DFT results

Compound, Symmetry, Functional, Cell volume per atom [Å^3/atom], experimental value
yttrium fluoride (YF3), #164, PBEsol, 14.4, YF3 (Pnma): volume 11.95 Å³/atom (diffraction)
intermetallic Ru2CoCuAl8, #123, WC, 16.1, -
ordered InAlSe0.5S2.5, #5, PBEsol, 20.0, -
ordered GaTe0.25Se0.25S0.5, #6, PBEsol, 25.8, -
GeSi3O8, P2/m, rigid-ion Morse (force field), 8.6, -
tantalum vanadium niobium nitride (TaVNb4N6), #189, PET-MAD-S 1.6 (machine-learned potential), 10.6, -
nickel telluride (Ni3Te4), #12, PBEsol, 19.6, -
Cu2WP2Cl2, #42, PBE+D3(BJ), 21.3, -